Computed values

r2SCAN predicts that Nb6AgHg3 (space group Amm2) has a calculated bandgap of 0.00 eV.
HSE06 gives the (10-10) surface of Ti3Ni3Ge2Si (space group P-62m) (5.3 Å film) a calculated bandgap of 0.00 eV.
PBEsol predicts that the (110) HfZr2CN2 surface (space group I4/mmm) (9.1 Å slab) has a calculated bandgap of 0.00 eV.
r2SCAN+rVV10 gives a free-standing 2D crystal of MgAu2F8 (space group C2/m) (layer number N = 1) a calculated bandgap of 2.47 eV.
rev-vdW-DF2 gives the (110) MgYCu2 surface (space group Fm-3m) (11.6 Å slab) a calculated bandgap of 0.00 eV.
HSE06 predicts that a (110)-oriented surface of silver aluminate (AgAlO2) (space group I-42d) (10.5 Å slab) has a calculated bandgap of 2.50 eV. Experimentally, bulk AgAlO2 (Pna21) has a band gap of 2.95 eV (powder).
r2SCAN+D3(BJ)-ATM predicts that the (11-20) ThCd2 surface (space group P6/mmm) (5.0 Å slab) has a calculated bandgap of 0.00 eV.
HSE06 gives Nb4Co5NiAl2 (space group Amm2) a calculated bandgap of 0.00 eV.